Simulation summary

DFT-LDA run on zincblende boron nitride finished: enthalpy of formation = -1.56 eV/atom; vs observed: formation enthalpy = -266.9 kJ/mol (powder, 298.15 K, fluorine bomb calorimetry)
SCAN run on InAlS₃ (R3c) (remark: doubtful: it includes the strain energy of another functional's geometry) finished: enthalpy of formation = -0.95 eV/atom
PBE+D3(BJ) run on Ta₂PdS₆ (C2/m) finished: enthalpy of formation = -0.97 eV/atom
PET-OMat-S (machine-learned potential) run on CsCl-type MgDy finished: enthalpy of formation = -0.08 eV/atom
DFT (PBEsol) run on sodium metatantalate (R3c) finished: enthalpy of formation = -2.73 eV/atom; vs observed: NaTaO3 (orthorhombic perovskite, Pnma): formation enthalpy = -1378 kJ/mol (powder, 298 K, oxide melt solution calorimetry with thermochemical cycle)
SevenNet-l3i5 (machine-learned potential) run on YIn₂N₃ (Immm) finished: enthalpy of formation = -0.41 eV/atom
DFT (PBEsol) run on L12 TaCo₃ (Pm3̄m) finished: enthalpy of formation = -0.27 eV/atom
DFT-LDA run on TiInO₃ (R3c) (remark: doubtful: it includes the strain energy of another functional's geometry) finished: enthalpy of formation = -2.57 eV/atom
AM05 run on Hf₄Zr₆AlVN₁₂ (C2) (remark: doubtful: it includes the strain energy of another functional's geometry) finished: enthalpy of formation = -1.90 eV/atom
PET-OMAD-S (machine-learned potential) run on Bi₄Se₄I₃Br (Pm) finished: enthalpy of formation = -0.53 eV/atom
r2SCAN+SOC run on HfTi₃ (P4/mmm) (remark: doubtful: it includes the strain energy of another functional's geometry) finished: enthalpy of formation = 0.10 eV/atom
DFT-LDA run on NbNi3 (Pmmn) finished: enthalpy of formation = -0.36 eV/atom; vs observed: formation enthalpy = -127.2 kJ/mol (powder, calorimetry)